We ran MVS on orthorhombic Cr$_2$Fe (Fmmm, #69) and found that its magnetic moment is 0.74 μB/atom.
We ran OFR2 on tetragonal HgO and found that its volume is 14.3 Å³/atom. Experiment gives HgO (Imm2) a volume of 16.13 Å³/atom (diffraction).
We ran r²SCAN on Pu2InGa (P4/mmm) (remark: doubtful: it relaxed to a cell whose proportions differ from the given one's by over 8%) and found that its volume is 24.1 Å³/atom.
We ran vdW-DF-cx on monoclinic O$_2$Sr (C2/c, #15) (shear strain of +0.75% between the [010] and [001] directions) and found that its calculated smallest direct gap is 3.139 eV.